Simulation summary

AM05 predicts that TiSiC2 (P-4m2, No. 115) has a theoretical direct gap Eg,dir of 0.363 eV.

MACE-MPA-0 (machine-learned potential) gives body-centered cubic potassium (-2.4% equibiaxial strain in (110)) a cell volume per atom of 73.1 Å3/atom. Measurements on unstrained K (Im-3m) find a volume of 75.62 Å³/atom (diffraction).

MS2 gives the titanium vanadium carbide TiVC2 (R-3m, No. 166) an electronic density of states near the Fermi level (within about 0.2 eV) of 0.405 states/eV per atom and an average Fermi velocity of 4.318 10⁵ m/s.

PET-OMAD-S (machine-learned potential) predicts that La2SbP (P4/mmm, No. 123) has a max. Γ phonon freq. (computed cell) of 146.1 cm-1 and a mixing enthalpy with respect to Fm-3m LaP and Fm-3m LaSb of 84.27 meV atom⁻¹.

GFN1-xTB (tight binding) gives carbon (Fd-3m, No. 227) (+2% equibiaxial strain in (001)) a cell volume per atom of 5.7 Å3/atom. Measurements on unstrained C (Fd-3m) find a volume of 5.67 Å³/atom (diffraction).

DFT-PBEsol gives InAl2P2Sb (P3m1, No. 156) a theoretical electronic band gap of 0.00 eV.

DFT-PBEsol gives the lithium gold germanide LiAuGe (P63/mmc, No. 194) a Debye temperature (elastic) of 209.1 K.

SevenNet-l3i5 (machine-learned potential) gives WNb2CN2 (P-6m2) an enthalpy of formation of -0.44 eV/atom.